formula & symmetry & case & functional & remark & result & experiment \\
\hline
MgCd$_{3}$SeS$_{3}$ & Amm2 & - & MACE-MPA-0 (machine-learned potential) & - & Voigt–Reuss–Hill shear modulus 14.42 GPa; Hill-averaged Young's modulus 39.36 GPa; largest normal-mode wavenumber at the simulation cell's Brillouin-zone center 281.3 cm-1; Poisson's ratio (Voigt–Reuss–Hill average) 0.364; polycrystalline longitudinal elastic wave velocity v$_{l}$ 4.008 km s⁻¹; isotropic aggregate V$_{S}$ 1.851 km s⁻¹ & - \\
BaPbSe$_{2}$ & P6$_{3}$/mmc & on the lattice of BaCaSe2 & HSE12+SOC & - & min. optical phonon freq. at Γ (imag. as negative) 30.84 cm-1 & - \\
CaCu$_{2}$SiO$_{4}$ & I$\bar{4}$2m & - & DFT-HSE06 & doubtful: it relaxed to a cell whose proportions differ from the given one's by over 8%; without LO-TO splitting & highest-frequency Γ mode without LO–TO splitting 883 cm-1 & - \\
Mn2Ge2STe3 & R3m & - & r²SCAN+rVV10 & not the ground state & spin polarisation of the electronic states near the Fermi level 96.26 %; maximum site-projected spin moment 4.556 μB & - \\
RuPt$_{2}$Au & P4/mmm & - & LAK & - & atomic volume 16.3 Å³/atom & - \\
CoMgSb & F$\bar{4}$3m & - & HISS & - & compression modulus 103 GPa & - \\
YSeCl & Pmmn & - & HSE06+D3 & - & calculated bandgap 3.27 eV & - \\
Ta$_{9}$SnPb$_{2}$ & C2/m & - & DFT-HSE06 & doubtful & ΔH$_{mix}$ relative to Ta$_{3}$Sn (P4/mmm) and Ta$_{3}$Pb (P4/mmm) -3.266 meV/atom & - \\
TiPt4Al & Cmmm & - & DFT-PBEsol & - & atomic volume 14.8 Å³/atom & - \\
Sr$_{2}$PtH$_{4}$ & I4/mmm & +2% biaxial strain in the (001) plane & vdW-DF3-opt1 & - & atomic volume 14.5 Å³/atom & - \\
Al$_{3}$Ga$_{2}$Sb$_{2}$As$_{3}$ & Cm & -1% biaxial strain in the (001) plane & HISS & - & calculated E$_{g}$ (direct) 1.932 eV; energy difference ΔE with respect to the unstrained lattice 2.144 meV/atom; avg. in-plane stress (+ = tension) -1.400 GPa & - \\
ScAl2CNO & R-3m & +1.5% uniaxial strain along [11-20] & SevenNet-l3i5+D3(BJ) (machine-learned potential) & without LO-TO splitting & highest-frequency Γ mode without LO–TO splitting 738 cm-1 & - \\
Mg$_{2}$AlIn$_{3}$Se$_{8}$ & R$\bar{3}$m & - & DFT-HSE06 & - & calculated bandgap 1.87 eV & - \\
ScTiRe4 & F-43m & - & SOGGA & - & calculated bandgap 0.00 eV & - \\
rutile GeO$_{2}$ & P4$_{2}$/mnm & -1% biaxial strain in the (110) plane & DFT-r2SCAN & - & calculated E$_{g}$ (direct) 2.665 eV & unstrained GeO2 (rutile, P42/mnm): band gap = 4.6 eV (single crystal, spectroscopic ellipsometry) \\
CaYSe$_{2}$ & P4/mmm & - & DFT-r2SCAN & - & a 4.117 Å; c lattice constant 5.830 Å; density 4.822 g/cm^3; mean distance to the closest neighbouring atom 2.911 Å & - \\
MoIr$_{2}$Zn & Cmmm & - & DFT-PBEsol & - & N(E) within ~0.4 eV of E$_{F}$ 0.531 states/eV per atom & - \\
Sr$_{3}$Mg$_{2}$Cu$_{2}$As$_{4}$ & P$\bar{3}$m1 & - & DFT-HSE06 & - & calculated bandgap 1.03 eV & - \\
Ca2SeF2 & I4/mmm & - & DFT-PBEsol & - & static ε$_{r}$ 15.2 & - \\
Sc2ZrN2 & Immm & - & PET-OMat-S (machine-learned potential) & - & atomic volume 14.3 Å³/atom & - \\
Ba$_{4}$RhAsBrCl & P2/m & +2% uniaxial strain along [010], other dimensions held & DFT-PBEsol & doubtful & static ε$_{r}$ 24.9 & - \\
Cd$_{2}$Si$_{2}$P$_{3}$As & C2 & - & DFT-r2SCAN & - & static ε$_{r}$ 12.5 & - \\
Mg$_{2}$Y$_{2}$Cu$_{2}$As$_{3}$P & Cm & - & DFT-HSE06 & doubtful & electron effective mass 0.50 m_0 & - \\
TiHfNbIr & F$\bar{4}$3m & - & SevenNet-0 (machine-learned potential) & without LO-TO splitting & highest-frequency Γ mode without LO–TO splitting 160 cm-1 & - \\